Computed values

| compound | space group | case | method | remark | result | expt. |
|---|---|---|---|---|---|---|
| MgIrSb | F-43m | - | mBEEF | - | ΔH_f -0.49 eV per atom | - |
| In4PAs2Sb | I-42m | - | DFT (r2SCAN) | - | mass density 5.396 g/cm3; avg. NN distance r_NN 2.621 Å; lattice parameter a 6.175 Å; c 12.30 Å; average of the 4 shortest interatomic distances from the In site 2.673 Å | - |
| tetragonal ZrTiNi2Ge4 (zirconium titanium nickel germanide) | P4mm | under 5 GPa pressure | DFT (LDA) | - | cell volume per atom 14.1 Å3/atom | - |
| tetragonal Ca6MgCd3InGa | I4mm | - | hybrid DFT (HSE06) | - | ΔH_f -0.32 eV per atom | - |
| ZnN6 | C2 | - | DFT (LDA) | doubtful | electron band mass 1.49 m_e | - |
| trigonal InGa4AlSb6 (indium gallium aluminum antimonide) | P3m1 | - | HISS+SOC | - | calculated lowest direct band-gap energy E_dir 0.551 eV | - |
| hexagonal intermetallic Zr3RhGa5 | P-62m | - | PET-OMat-S (machine-learned potential) | - | elastic modulus C44 90.15 GPa; Poisson's ratio (Voigt–Reuss–Hill average) 0.289; aggregate compressional wave velocity V_P 5.063 km/s; transverse acoustic velocity v_T in polycrystalline form 2.760 km/s; Debye temperature Θ_D from the average sound velocity 352.4 K | - |
| rhombohedral As2SSe2 | R-3m | ε_biax = +3% in the (0001) plane | HSE06+D3(BJ) | - | calculated band gap 0.44 eV | unstrained As2SSe2 (amorphous): optical gap = 1.62 eV (298 K, glass; edge at 15% transmission, 0.178 cm thick (absorption about 8 cm-1), optical transmission) |
| rhombohedral SrGeBr | R-3m | - | DFT (PBEsol) | doubtful: it relaxed to a cell whose proportions differ from the given one's by over 8%; without LO-TO splitting | top zone-centre optical mode 210 cm^-1 | - |
| triclinic C2BrNO | P-1 | under 1.5 GPa pressure | HSE06+D3 | doubtful: two programs disagree under rVV10 | lattice parameter a 3.895 Å | - |
| rhombohedral TiVC (titanium vanadium carbide) | R-3m | - | SevenNet-0 (machine-learned potential) | - | modulus of rigidity (Hill average) 59.65 GPa; E_Hill 158.6 GPa; elastic modulus C11 252.5 GPa; elastic modulus C12 105.3 GPa; elastic modulus C13 106.0 GPa; elastic modulus C33 256.8 GPa | - |
| orthorhombic H2Cl3 | Fdd2 | - | HSE06+D3(BJ) | doubtful: it relaxed to a cell whose proportions differ from the given one's by over 8% | calculated band gap 0.00 eV | - |
| tetragonal MgScNS | P4/mmm | - | MACE-MPA-0 (machine-learned potential) | - | cell volume per atom 14.3 Å3/atom | - |
| tetragonal intermetallic CaZrTiPt2 | I-4m2 | - | rVV10 | - | density of states within about 0.2 eV of the Fermi energy 0.604 states/eV per atom | - |
| alpha-Co | P63/mmc | applied [1-100]–[0001] shear of +3% | rMS-RPBEl | - | density of states within about 0.2 eV of the Fermi energy 0.843 states/eV per atom; mean magnitude of the group velocity on the Fermi surface 3.498 10⁵ m/s; spin polarization P close to the Fermi level -66.48 %; maximum site-projected spin moment 1.721 Bohr magnetons; strain energy per atom 2.895 meV per atom; shear component of the stress tensor 2.880 GPa | unstrained Co (P63/mmc): ordered moment = 1.71 μB (powder, for Co) |
| NbFePt2 | P4/mmm | - | DFT (LDA) | - | ΔH_f -0.51 eV per atom | - |
| tetragonal PbClBr | P4/nmm | - | DFT (PBEsol) | - | cell volume per atom 29.8 Å3/atom | - |
| KIrSe2 | P-3m1 | - | GAM | without LO-TO splitting | top zone-centre optical mode 192 cm^-1 | - |
| Ge5Sb3 | Pm-3m | - | MACE-MPA-0 (machine-learned potential) | - | K_0 57 GPa | - |
| NbNi2Mg | P4/mmm | - | SevenNet-0 (machine-learned potential) | - | minimum optical phonon frequency ω_min at the Γ point (imaginary modes negative) 141.2 cm^-1 | - |
| rhombohedral CaPdBi2O6 (calcium palladium bismuth oxide) | R3 | - | DFT (PBEsol) | - | ΔH_f -1.39 eV per atom | - |
| Cd2MgSSe2 | P3m1 | - | r²SCAN+rVV10 | - | cell volume per atom 26.4 Å3/atom | - |
| trigonal Ti5NbCN5 | P3m1 | - | hybrid DFT (HSE06) | - | density of states within about 0.4 eV of the Fermi energy 0.284 states/eV per atom | - |
| TaPt2S3Te2Se | Cm | - | r²SCAN+D3(BJ) | - | cell volume per atom 22.0 Å3/atom | - |
| Ir2GaAl | P4/mmm | - | SG4 | without LO-TO splitting | top zone-centre optical mode 375 cm^-1 | - |
| BiGaO3 | Pcca | +2.4% uniaxial strain along [001], other dimensions held | DD-r²SCANH | - | calculated band gap 3.87 eV | - |
| MoPt3Al2 | P4/mmm | - | hybrid DFT (HSE06) | - | cell volume per atom 14.5 Å3/atom | - |
| triclinic GaPOS3 | P1 | - | DFT (PBEsol) | - | modulus of rigidity (Hill average) 18.42 GPa; E_Hill 44.61 GPa; Poisson's ratio (Voigt–Reuss–Hill average) 0.211; aggregate compressional wave velocity V_P 4.182 km/s; transverse acoustic velocity v_T in polycrystalline form 2.531 km/s | - |
| tetragonal ZrO2 (zirconium oxide) | P42/nmc | ε_biax = -2% in the (100) plane | rigid-ion Morse (force field) | doubtful | strain energy per atom 16.19 meV per atom; mean in-plane stress σ_∥ (positive = tensile) -12.24 GPa | - |
| tetragonal intermetallic Sc2Zn | I4/mmm | - | DFT (LDA) | - | cell volume per atom 19.3 Å3/atom | - |
| PbGeS2Se2 | C2/m | - | vdW-DF2 | - | minimum optical phonon frequency ω_min at the Γ point (imaginary modes negative) -162.3 cm^-1 | - |
| CsKCd2SPo2 | Cm | +3.6% biaxial strain in the (001) plane, other dimensions held | hybrid DFT (HSE06) | - | calculated lowest direct band-gap energy E_dir 1.591 eV; strain energy per atom 11.10 meV per atom; mean in-plane stress σ_∥ (positive = tensile) 1.188 GPa | - |